{"formula": "triclinic Ba₈Sr₇RuO₂(O₂)₁₅", "sg": "P1", "xc": "DFT-HSE06", "computed VBM–CBM gap [eV]": 2.06}
{"formula": "tetragonal Mg₂Ir₅GeB₂", "sg": "P4/mbm", "xc": "DFT-r2SCAN", "computed VBM–CBM gap [eV]": 0.00}
{"formula": "kyawthuite (BiSbO₄)", "xc": "G0W0 with spin-orbit coupling", "computed VBM–CBM gap [eV]": 4.41}
{"formula": "cubic (NH₄)₂TiCl₆", "sg": "Fm3̄m", "xc": "DFT-HSE06", "computed VBM–CBM gap [eV]": 3.37}
{"formula": "tetragonal Al₄CON₂", "sg": "I4̄2m", "xc": "DFT-HSE06", "computed VBM–CBM gap [eV]": 3.02}
{"formula": "monoclinic Ba₂Cu₃VS₆", "sg": "C2/c", "xc": "HSEsol", "computed VBM–CBM gap [eV]": 1.63}
{"formula": "triclinic La₈Sc₇SbO₂₄", "sg": "P1̄", "xc": "DD-r²SCANH with spin-orbit coupling", "computed VBM–CBM gap [eV]": 3.73}
{"formula": "tetragonal Ag₃CuS₂", "sg": "I4₁/a", "xc": "DFT-HSE06", "computed VBM–CBM gap [eV]": 1.96, "experimental value": "Ag3CuS2 (jalpaite, I41/amd): band gap = 1.05 eV (298 K, direct)"}
{"formula": "Ca4Zr3TiV8O32", "sg": "I-42m", "case": "no spin", "xc": "DFT-r2SCAN", "computed VBM–CBM gap [eV]": 2.49}
{"formula": "inverse spinel Zn₂SnO₄", "sg": "Imma", "xc": "DFT-HSE06", "computed VBM–CBM gap [eV]": 2.84}
{"formula": "hexagonal Li₂Co₃NbO₈", "sg": "P6₃mc", "xc": "DFT-HSE06", "computed VBM–CBM gap [eV]": 3.46}
{"formula": "monoclinic Cu₂ZnSiTe₂Se₂", "sg": "C2", "xc": "DFT-HSE06", "computed VBM–CBM gap [eV]": 1.39}
{"formula": "triclinic Mg₃BeCr₈F₄₈", "sg": "P1̄", "xc": "r²SCAN+U+rVV10", "computed VBM–CBM gap [eV]": 0.77}
{"formula": "orthorhombic Er₃GaS₆", "sg": "Cmc2₁", "xc": "DFT-HSE06", "remark": "4f levels left out", "computed VBM–CBM gap [eV]": 3.09, "experimental value": "band gap = 3.08 eV (powder, optical absorption edge)"}
{"formula": "monoclinic Ca₁₆LuBi₃₁O₆₄", "sg": "Cm", "xc": "DFT-HSE06", "computed VBM–CBM gap [eV]": 2.89}
{"formula": "Ga32O47Se", "sg": "C2", "xc": "B3LYP", "computed VBM–CBM gap [eV]": 3.36}
{"formula": "orthorhombic MgAl₂GeN₄", "sg": "Pmn2₁", "xc": "DFT-HSE06", "computed VBM–CBM gap [eV]": 4.85}
{"formula": "calcite-type ScBO3", "sg": "R-3c", "xc": "DFT-HSE06", "computed VBM–CBM gap [eV]": 6.29}
{"formula": "Cu2CdSnTe3S", "sg": "Cm", "xc": "DFT-HSE06", "computed VBM–CBM gap [eV]": 0.72}
{"formula": "monoclinic La₂₄ScGa₇O₄₈", "sg": "Cm", "xc": "r²SCANh", "computed VBM–CBM gap [eV]": 5.28}
{"formula": "1T-GeS₂", "sg": "P3̄m1", "case": "no spin", "xc": "r²SCAN+rVV10", "computed VBM–CBM gap [eV]": 0.93, "experimental value": "GeS2 (phase not stated): band gap = 3.4 eV"}
{"formula": "orthorhombic Y₂MoO₆", "sg": "P2₁2₁2₁", "xc": "DFT-HSE06", "computed VBM–CBM gap [eV]": 3.93}
{"formula": "monoclinic YMoN₃", "sg": "C2/c", "xc": "evGW0", "computed VBM–CBM gap [eV]": 3.21}
{"formula": "orthorhombic SrAlH₅", "sg": "Pnma", "xc": "DFT-HSE06", "computed VBM–CBM gap [eV]": 4.22}
{"formula": "hexagonal Pr₇Ni₃", "sg": "P6₃mc", "xc": "DFT-r2SCAN", "remark": "4f levels left out", "computed VBM–CBM gap [eV]": 0.00}
{"formula": "Bi2SnSe4", "sg": "R-3m", "case": "start: r²SCAN", "xc": "GW (G0W0@r²SCAN)", "computed VBM–CBM gap [eV]": 0.53}
{"formula": "tetragonal SmBi₂O₄Cl", "sg": "P4/mmm", "xc": "DFT-HSE06", "remark": "4f levels left out", "computed VBM–CBM gap [eV]": 2.31}
{"formula": "monoclinic Cs₂Mg₂Te₃", "sg": "C2/m", "xc": "DFT-HSE06", "computed VBM–CBM gap [eV]": 2.53}
{"formula": "tetragonal Zn₃TeS₂", "sg": "I4̄m2", "xc": "DFT-HSE06", "computed VBM–CBM gap [eV]": 2.23}
{"formula": "trigonal PmTiSbO₆", "sg": "P312", "xc": "DD-r²SCANH", "remark": "4f levels left out", "computed VBM–CBM gap [eV]": 5.62}
{"formula": "triclinic CuIn₃Se₅", "sg": "P1", "xc": "DFT-HSE06", "computed VBM–CBM gap [eV]": 1.24, "experimental value": "CuIn3Se5 (phase not stated): band gap = 1.21 eV (298 K)"}
{"formula": "Bi16O16(SO3)7(SeO3)", "sg": "P1", "xc": "DFT-HSE06", "computed VBM–CBM gap [eV]": 3.99}